Computed values

- Al3Ag [No. 221], keeping the Pt3Ag lattice: MACE-MPA-0 (machine-learned potential) bulk modulus B 108 GPa
- Pb2MgS2Se [No. 164]: PET-OMat-S (machine-learned potential) bulk modulus B 54 GPa
- PbSrRu2O6 [No. 38]: MACE-MPA-0 (machine-learned potential) bulk modulus B 123 GPa
- Ge5SnN8 [R-3m]: SevenNet-l3i5+D3(BJ) (machine-learned potential) bulk modulus B 214 GPa
- ZrCoP [No. 216]: PBE bulk modulus B 168 GPa
- D022 TaAl3 [I4/mmm]: LDA bulk modulus B 146 GPa
- Co3LaB [Pm-3m]: MACE-MPA-0 (machine-learned potential) bulk modulus B 145 GPa
- S [Pm-3m]: r²SCAN+rVV10 bulk modulus B 95 GPa [measured: S (Fddd): bulk modulus 7.8 GPa (298 K)]
- Mg2GeSiO6 [No. 146]: rigid-ion Morse (force field) bulk modulus B 194 GPa
- NaThCuS3 [No. 63]: PBEsol bulk modulus B 38 GPa
- fcc copper: optB86b-vdW bulk modulus B 149 GPa [measured: bulk modulus 140 GPa (293 K, soft)]
- TiO (titanium monoxide) [No. 221]: AM05 bulk modulus B 224 GPa
- CdSnPSb [R3m]: PBE+D3(BJ) bulk modulus B 44 GPa
- V2TaNbO8 [No. 21]: SevenNet-0 (machine-learned potential) bulk modulus B 151 GPa
- Pb4CdSeTe4 [No. 160]: GFN1-xTB (tight binding) bulk modulus B 74 GPa
- Sn2Pb5Si [R3m]: PET-OMAD-S (machine-learned potential) bulk modulus B 33 GPa
- B2NAs [No. 156], keeping the B2NP lattice: PET-OMat-S (machine-learned potential) bulk modulus B 264 GPa
- Cu2InGaO4 [No. 10]: PBEsol bulk modulus B 148 GPa
- PdCoOS [No. 160]: SevenNet-l3i5 (machine-learned potential) bulk modulus B 142 GPa
- Ge3C [R3m]: GFN1-xTB (tight binding) bulk modulus B 93 GPa
- MgO [P42/mnm]: PET-OMat-S (machine-learned potential) bulk modulus B 106 GPa [measured: MgO (Fm-3m): bulk modulus 162.8 GPa (single crystal, adiabatic, ultrasonic)]
- ZrRu3C [No. 221]: PBE bulk modulus B 261 GPa
- BiSb [P63/mmc]: PBE bulk modulus B 48 GPa
- HCrO2 [No. 62]: PBE bulk modulus B 137 GPa [measured: HCrO2 (Pmn21): bulk modulus 191 GPa (300 K, synchrotron X-ray diffraction to 6.2 GPa)]
- NbMnCoAl [No. 216]: PBEsol bulk modulus B 220 GPa
- Co [Fm-3m]: SevenNet-l3i5 (machine-learned potential) bulk modulus B 100 GPa [measured: bulk modulus 187 GPa (fcc)]
- cubic perovskite cesium tin iodide: vdW-DF-cx bulk modulus B 18 GPa
- ordered AlP0.5As0.5 [No. 160]: RPBE bulk modulus B 71 GPa
- K2Na2OI2 [No. 139]: PBEsol bulk modulus B 18 GPa
- wurtzite CdSe [P63mc]: PBEsol bulk modulus B 52 GPa [measured: bulk modulus 53 GPa (wurtzite)]
- zinc-blende HgSe [F-43m]: LDA bulk modulus B 57 GPa [measured: bulk modulus 53.8 GPa]
- Cu2ScAlO4 [No. 164]: SevenNet-0 (machine-learned potential) bulk modulus B 140 GPa